DFT results

Al4NAs2Sb [R3m] | HSE06+D3(BJ) | theoretical band gap 0.00 eV
Ge2Si3 [R3m], +3% biaxial strain in the (0001) plane | B3LYP | theoretical band gap 1.23 eV
BaCaTi2O6 [P4/mmm] | HSEsol | theoretical band gap 3.25 eV
LuAlTa2O8 [P2] | PBEsol | theoretical band gap 3.68 eV
La3RuAl2O9 [Cmmm] | HSE06 | theoretical band gap 0.00 eV
Ti2CN [Pmmn], +0.8% uniaxial strain along [100] | PBEsol | theoretical band gap 0.00 eV
Fe3SnGe [R3m], -0.75% biaxial strain in the (0001) plane | PBE | theoretical band gap 0.00 eV
thortveitite-type Mg2As2O7 | GW (G0W0 from PBE) | theoretical band gap 5.80 eV
GaAl2Sb2As [Imm2], +0.5% biaxial strain in the (001) plane | PW91 | theoretical band gap 0.41 eV
K2AuAs [Cmcm], +1% biaxial strain in the (001) plane | HSE06@PBE | theoretical band gap 1.53 eV
Na3SbSeS3 [R3m] | GW (G0W0 from PBE) | theoretical band gap 3.22 eV
Ge3Si3N8 [Pm] | HSE06@PBE | theoretical band gap 4.82 eV
Hg5STe4 [I4/mmm] | revTPSS | theoretical band gap 0.00 eV
YCl3 [P63/m], at 3 GPa | GW (G0W0 from PBE) | theoretical band gap 6.22 eV
MgTi [R-3m], on the lattice of MgHf | PBEsol | theoretical band gap 0.00 eV
Lu2Si2O7 [Fd-3m], -0.5% uniaxial strain along [110] | MS2 | theoretical band gap 5.44 eV [experimental value: unstrained Lu2Si2O7 (C2/m): optical gap 7.15 eV (10 K, exciton peak in synchrotron VUV luminescence excitation)]
Bi2Sb4Se2Te7 [Cm] | LDA (remark: doubtful: the gap is so narrow that the bands may be crossed or inverted) | theoretical band gap 0.13 eV
MgCd4ZnS6 [P3m1], -1.2% biaxial strain in the (10-10) plane | r²SCAN | theoretical band gap 1.89 eV
Pb4C3Ge [P-4m2], +2% biaxial strain in the (001) plane, other dimensions held | r2SCAN+D3(BJ) | theoretical band gap 0.00 eV
MgZnO2 [C2] | HSE06@PBE | theoretical band gap 3.69 eV [experimental value: Mg0.5Zn0.5O (alloy): band gap 4.5 eV (film)]
PbFCl [P63/mmc], +1% uniaxial strain along [0001], other dimensions held | SCAN | theoretical band gap 3.78 eV [experimental value: unstrained PbFCl (P4/nmm): band gap 5.2 eV (single crystal, reflection spectroscopy)]
wurtzite GaN [P63mc] | GW (G0W0 from LDA) | theoretical band gap 3.25 eV [experimental value: band gap 3.45 eV (hexagonal)]
Sr2PtSeO6 [C2/m], on the lattice of Sr2PtTeO6 | HSE06@PBE | theoretical band gap 3.52 eV
HfSiO4 [Cmmm], at 6 GPa | HSE06@PBE | theoretical band gap 3.80 eV [experimental value: HfSiO4 (amorphous) at ambient pressure: band gap 6.0 eV]